First-principles data

| Crystal | Space group | Theory | Result | expt. |
|---|---|---|---|---|
| ScBr3 | R-3, #148 | r2SCAN+rVV10 | lattice thermal conductivity in its best direction at 300 K by the Boltzmann equation in r2SCAN 2.35 W/(m K) | - |
| ZnRuS4 | P21/c | r2SCAN with the gap of HSE06, with independent particles | film's extinction coefficient k at 633 nm 0.02; film's refractive index n at 633 nm 3.44 | - |
| Hf3ON3 | I-43m, #217 | r2SCANh | formation energy -2.22 eV/atom | - |
| BePt4S5 | I-4m2 | HSE06 | calculated least direct gap 2.01 eV | - |
| ScAsSe3 | I4/m, #87 | r2SCAN+rVV10 | net magnetic moment 0.00 μB/atom | - |
| 3C-SiC | F-43m | r2SCAN | calculated band gap 1.72 eV | band gap 2.36 eV (3C, 300 K) |
| LiYMgWN4 | Pc, #7 | DD-r2SCANH with spin-orbit coupling | excess of the least direct gap over the band gap by DD-r2SCANH 0.24 eV | - |
| LiZr2RhIrCuSn2 | R3m, #160 | perturbation theory (r2SCAN) | electronic permittivity, as AMSET was given it 21.7 | - |
| LiBO2 | P21/c, #14 | r2SCAN, on the structure from r2SCAN, of the electrons alone, at long wavelengths | refractive index in r2SCAN 1.583; birefringence in r2SCAN 0.124 | - |
| BaThO3 | Pnma, #62 | HSE06 | volume 18.1 Å³/atom | BaThO3 (Pm-3m): volume 17.98 Å³/atom (diffraction) |
| La3CuO6 | P2/m | r2SCAN+U+rVV10 | formation energy -3.02 eV/atom | - |
| Ti4GaC3 | P63/mmc | r2SCAN, from the Fermi surface | mean plasma frequency 3.13 eV | - |